DFT-r2SCAN run on α-Y₂NCl₃ finished: volume = 22 Å³/atom; vs observed: Y2NCl3 (C2/m): volume = 21.86 Å³/atom (diffraction)
DFT-r2SCAN run on Pr₂Zn₆Ge₃ (space group P6̄2m, hexagonal) finished: volume = 19 Å³/atom; vs observed: volume = 18.90 Å³/atom (diffraction)
r²SCAN+rVV10 run on HfI₂Br₂ (space group P2/c, monoclinic) finished: volume = 36 Å³/atom
r²SCAN+rVV10 run on Li4Dy3TmTe8 (space group R-3m) finished: volume = 28 Å³/atom